First-principles data

PaRu2Si2 (No. 139) by r²SCAN => volume per atom 16 Å3/atom
Ti2Ga2Al3Ge (No. 99) by r²SCAN => bulk modulus B 115 GPa
Mg3Rh (No. 2) by PBEsol => formation enthalpy -0.3 eV/atom
K2Au (I4/mmm) by PBE => formation enthalpy -0.2 eV/atom
CuZnVSe4 (No. 82) by r2SCAN+rVV10 => bulk modulus B 40 GPa
LiRh2Ge (No. 225) by r²SCAN => density ρ 9.42 g/cc, decomposition energy ΔEd (compound minus competing phases) -209 meV per atom, cohesive energy Ec 4.76 eV/atom, DOS at EF 0.25 per eV per atom
tetragonal Pt2MnGa by r²SCAN => density ρ 14.60 g/cc, decomposition energy ΔEd (compound minus competing phases) 31 meV per atom, cohesive energy Ec 5.06 eV/atom, DOS at EF 0.28 per eV per atom
Sr3Co2IrO9 (No. 164) by r2SCAN+U => density ρ 6.70 g/cc
Ca4MnBN6 (I-42m) by r²SCAN => volume per atom 16 Å3/atom
CeGdPt (No. 62) by r²SCAN => magnetization M 0.0 μB per atom
K2MgCdBr6 (No. 31), gap: G0W0, wavelength: 589, thickness: 500 by r²SCAN => calculated Kane parameter Ep for the transition across the lowest direct bandgap 1.13 eV
double perovskite Ca2FeOsO6, transition: Curie by PBE force theorem, mean field => Curie temperature TC in the mean-field approximation (force theorem) 815 K
Sr4ZrRu3O12 (No. 14) by r²SCAN => density ρ 6.19 g/cc, decomposition energy ΔEd (compound minus competing phases) 0 meV per atom, cohesive energy Ec 5.73 eV/atom
MnMoO4 (No. 216) by r²SCAN => formation enthalpy -2.1 eV/atom; vs measured: MnMoO4 (C2/m): formation enthalpy -1190 kJ/mol (298 K, thermochemical tables)
Si7O2N7H3 (P1) by r²SCAN => calculated band gap Eg 6.0 eV
La2HfSeS4 (Pmc21) by r2SCAN+rVV10 => density ρ 6.01 g/cc, decomposition energy ΔEd (compound minus competing phases) 26 meV per atom, cohesive energy Ec 6.01 eV/atom
C3S2Cl3F (P-1) by r2SCAN+D4 => magnetization M 0.0 μB per atom
CsHfF5 (No. 123) by r²SCAN => density ρ 4.45 g/cc, decomposition energy ΔEd (compound minus competing phases) 64 meV per atom, cohesive energy Ec 5.44 eV/atom
Mg3Br4Cl2 (No. 15) by r2SCAN+rVV10 => magnetization M 0.0 μB per atom
NaCaSb (F-43m) by r2SCAN+rVV10 => volume per atom 33 Å3/atom
Mn2AlOsO6 (R3) by r2SCAN+U => calculated direct gap Eg^dir 1.26 eV
Cs2CaPt2 (Ibam) by PBE => magnetization M 0.0 μB per atom
UO2Cl (No. 63) by r²SCAN => formation enthalpy -3.1 eV/atom; vs measured: UO2Cl (phase not stated): formation enthalpy -1171.1 kJ/mol (298.15 K)
Tl3SI (No. 129) by HSE06 => calculated direct gap Eg^dir 1.30 eV
BeHfN2 (No. 14) by r²SCAN => formation enthalpy -1.5 eV/atom
Au3SBr (No. 160) by r2SCAN+rVV10 => magnetization M 0.0 μB per atom
Mn6Rh5Pt5Zn4 (No. 83) by PBE => volume per atom 14 Å3/atom
HfFe3B2 (No. 191), non-spin-polarized by r²SCAN => formation enthalpy -0.2 eV/atom
Ba2Ca2As2Te (No. 166) by r2SCAN+rVV10 => calculated band gap Eg 1.7 eV
RbZn3As3 (No. 223) by r2SCAN+rVV10 => magnetization M 0.0 μB per atom
YHf2O5F (No. 7) by r²SCAN => magnetization M 0.0 μB per atom
BiGeTaO6 (P312) by r2SCAN+rVV10 => formation enthalpy -2.2 eV/atom